{"formula": "zirconium germanate", "sg": "C2/m, no. 12", "xc": "DFT-HSE06", "calculated lowest direct bandgap [eV]": 5.697, "median photon energy of the optical transitions [eV]": 10.81}
{"formula": "KAgO2", "sg": "Pmmm", "xc": "rSCAN", "calculated lowest direct bandgap [eV]": 1.442}
{"formula": "wurtzite copper hydride", "case": "(0001) biaxial strain, ε = +1.2%", "xc": "DFT (LDA)", "calculated lowest direct bandgap [eV]": 1.385}
{"formula": "nitrogen", "sg": "P6_3/mmc, no. 194", "experimental value": "N2 (Pa-3): optical gap 8.5 eV (film, 6 K, VUV absorption)", "xc": "evGW@r²SCAN", "calculated lowest direct bandgap [eV]": 15.18}
{"formula": "Cu2ZnCdGa2S6", "sg": "P1", "case": "+2.4% biaxial strain in the (001) plane", "xc": "DFT-PBEsol", "calculated lowest direct bandgap [eV]": 0.343}
{"formula": "Li3ClI2", "sg": "Imm2, no. 44", "xc": "evGW@r²SCAN", "calculated lowest direct bandgap [eV]": 7.294}
{"formula": "magnesium hexafluorotitanate", "sg": "R-3, no. 148", "xc": "GW (G₀W₀@PBE)", "calculated lowest direct bandgap [eV]": 8.846}
{"formula": "ordered KCuS0.5Te0.5", "sg": "Amm2, no. 38", "case": "at the lattice parameters of Rb2Cu2STe", "xc": "DFT-HSE06", "calculated lowest direct bandgap [eV]": 2.516}
{"formula": "C4Cl3CoO4Pb", "sg": "R3, no. 146", "xc": "M11", "calculated lowest direct bandgap [eV]": 8.530}
{"formula": "monoclinic aluminum niobate", "case": "uniaxial strain ∥ [010]: +1.5%, transverse dimensions constant", "xc": "WC", "calculated lowest direct bandgap [eV]": 3.773}
{"formula": "C34H28N4", "sg": "C2/m, no. 12", "case": "3 GPa", "xc": "HSE06+D3(BJ)", "calculated lowest direct bandgap [eV]": 1.667}
{"formula": "silver metasilicate", "sg": "P2_12_12_1, no. 19", "case": "(001) biaxial strain, ε = +0.75%", "xc": "DFT-HSE06", "calculated lowest direct bandgap [eV]": 2.067}
{"formula": "orthorhombic-I zirconia", "case": "(001) biaxial strain, ε = +1.6%", "experimental value": "unstrained ZrO2 (monoclinic, P21/c): smallest direct gap 5.3 eV (electron energy loss spectroscopy)", "xc": "evGW0@PBEsol", "calculated lowest direct bandgap [eV]": 5.527}
{"formula": "CaZn3Se3Te", "sg": "R3m", "xc": "GW (G₀W₀@r²SCAN)", "calculated lowest direct bandgap [eV]": 2.068}
{"formula": "NaS2TaO7", "sg": "Cmcm, no. 63", "xc": "HSE06+D3(BJ)", "calculated lowest direct bandgap [eV]": 3.976, "median photon energy of the optical transitions [eV]": 9.353}
{"formula": "C16H11ClO", "sg": "P1", "xc": "rVV10", "calculated lowest direct bandgap [eV]": 2.114}
{"formula": "CuYGeS3", "sg": "P2_1/m, no. 11", "case": "at the lattice parameters of YCuSnS3", "xc": "DD-PBE0+SOC", "calculated lowest direct bandgap [eV]": 2.040}
{"formula": "ZrAl2BaO6", "sg": "P4/mmm, no. 123", "xc": "DFT-HSE06", "calculated lowest direct bandgap [eV]": 3.485}
{"formula": "SnNaF2I", "sg": "P2_1/m, no. 11", "xc": "r²SCANh", "calculated lowest direct bandgap [eV]": 3.926}
{"formula": "Ag2GeSTe2", "sg": "Cmc2_1, no. 36", "xc": "DFT-HSE06", "calculated lowest direct bandgap [eV]": 0.875, "median photon energy of the optical transitions [eV]": 3.707}
{"formula": "CdSc2SnO6", "sg": "R3", "xc": "WC", "calculated lowest direct bandgap [eV]": 2.661}
{"formula": "C7H10O5", "sg": "P21", "case": "at 1 GPa", "xc": "mBJ", "calculated lowest direct bandgap [eV]": 6.531}
{"formula": "Ti2In2O7", "sg": "C2/m, no. 12", "case": "(001) biaxial strain, ε = +1%", "xc": "DFT-HSE06", "calculated lowest direct bandgap [eV]": 4.797, "strain-induced change in total energy [meV/atom]": 1.327, "average in-plane stress (σxx + σyy)/2 (tensile > 0) [GPa]": 2.147}
{"formula": "BeCd2Te2Se", "sg": "Cm", "case": "on the lattice of BeZn2Te2Se", "xc": "DFT-PBEsol", "calculated lowest direct bandgap [eV]": 0.962}